We ran PBEsol+DMFT on FeZrPb (space group No. 46) and found that its largest local d moment surviving at long times in the paramagnet is 0.469 μB, its max. instantaneous d moment is 1.831 μB and its quasiparticle mass renormalization is 1.434.
We ran PET-OMat-S (machine-learned potential) on Os8Al (space group I4/mmm) and found that its formation energy per atom is 0.47 eV per atom.
When Ti₈Co₇Ir (space group No. 139) (under 12 GPa) is calculated with PBEsol, the net spin moment is 0.27 μB/atom.
We ran LDA on hcp nickel (space group No. 194) ((10-10) biaxial strain, ε = -2%) and found that its lowest ω_opt(Γ) (< 0 if imaginary) is 156.4 cm⁻¹.
We ran rev-vdW-DF2 on Nb3VSe10 (space group Pm) and found that its mean atomic volume is 25.4 Å^3/atom.
When GeCl₂F₃I (space group No. 64) is calculated with HSE06+D3 (remark: doubtful: it relaxed to a cell whose proportions differ from the given one's by over 8%), the mean atomic volume is 24.7 Å^3/atom.
When BaAgBi (space group No. 194) is calculated with MACE-MPA-0 (machine-learned potential), the elastic stiffness c44 is 19.26 GPa, the Poisson's ratio ν_H in the Hill approximation is 0.227, the longitudinal sound velocity v_l (polycrystalline) is 2.722 km/s, the transverse acoustic velocity v_T in polycrystalline form is 1.619 km/s and the Debye temperature from elastic constants is 165.3 K. In experiments on it, the Debye temperature is 173 K (single crystal, calorimetric, low-temperature Cp/T fit with T^3 and T^5 terms).
We ran r2SCAN on φ-AgIn₂ (space group No. 140) and found that its mean atomic volume is 22.4 Å^3/atom. Experiment gives AgIn2 (I4/mcm) a volume of 22.17 Å³/atom (diffraction).